Simulation summary

formula  symmetry  system  functional  remark  atomic volume [Å^3/atom]  experiment
GaYO3  R3c  -  HSEsol  -  11.0  -
ordered Hf0.5Ti0.5Cr2  Pmma  -  PET-OMat-S (machine-learned potential)  -  14.1  -
Sn2Pd4Mg3  P-3m1  -  DFT-PBEsol  -  16.8  -
Rb2CaZn2S4  C2/m  -  SevenNet-0 (machine-learned potential)  -  25.9  -
FeRb2O4  Cmcm  spin-unpolarized  DFT-PBEsol  -  19.4  -
PbSnFe  Ima2  ferromagnetic (100) sheets with alternating magnetization  HISS  -  23.0  -
PtTiSc  P-62m  -  PET-OMat-S (machine-learned potential)  -  18.8  -
CuNb6AsP  P-6  -  DFT-r2SCAN  -  16.5  -
Ruddlesden–Popper V2Sr3O7  -  at 4.5 GPa  DFT-PBEsol  doubtful  11.8  -
GaYN2  P3m1  at 3 GPa  DFT-r2SCAN  -  14.5  -
ZrTiPd2  P4/mmm  -  MS-PBEl  -  17.0  -
CTe2  R-3c  -  MACE-MPA-0+D3(BJ) (machine-learned potential)  doubtful: it relaxed to a cell whose proportions differ from the given one's by over 8%  34.0  -
Ir8Zr  I4/mmm  -  SG4  -  14.6  -
Ti4NiGaN2  P-6m2  -0.5% uniaxial strain along [1-100]  DFT-PBEsol  -  12.1  -
Te2SeSO8  Cm  -0.5% uniaxial strain along [010]  PET-OMat-S (machine-learned potential)  -  16.3  -
Ir8Si  I4/mmm  -  MACE-MPA-0 (machine-learned potential)  -  14.2  -
Sn4ZrS4Se6  P3m1  -  PET-OMat-S+D3(BJ) (machine-learned potential)  -  24.3  -
NbScPb2O6  C2/m  -  DFT-PBEsol  -  13.2  -
CdZn3Se4  I-42m  -  DFT (LDA)  -  22.7  -
AgSb2PSe2  I-4m2  -  PET-OMat-S (machine-learned potential)  doubtful: it relaxed to a cell whose proportions differ from the given one's by over 8%  29.3  -
Pd2Cu5  C2/c  -  DFT-r2SCAN  -  12.6  -
Mo3Ti  Fm-3m  -  SCAN  -  15.5  -
PbB2F8  P-3m1  -  DFT (LDA)  -  11.7  -
Sn4Si9C  Cm  -  HISS+SOC  -  21.3  -
ZnAuCuPd2  Cmcm  -  DFT-r2SCAN  -  14.4  -
Zn4NaAs3  R-3m  uniaxial strain ε = +1.6% along [11-20]  PET-OMat-S (machine-learned potential)  -  21.3  unstrained Zn4NaAs3 (R-3m): volume 20.61 Å³/atom (200 K, diffraction)
AlIn2N3  P3m1  uniaxial strain ε = +0.5% along [0001]  DFT-r2SCAN  -  13.9  -
CoNbTa2Zr2  C2/m  -  PET-OMAD-S (machine-learned potential)  -  18.1  -
ordered Hf0.5Ti2.5Si2  P4/m  -  DFT-r2SCAN  -  15.6  -
Zr4AuHgC2  P-6m2  -  MS-B86bl  -  17.4  -
C9H5N  P-1  -  HSE06+D3(BJ)  -  11.2  volume 11.28 Å³/atom (120 K, diffraction)
tetragonal U3Si  -  (100) in-plane biaxial strain of +2.4%  DFT-HSE06  -  19.2  unstrained U3Si (I4/mcm): volume 19.77 Å³/atom (diffraction)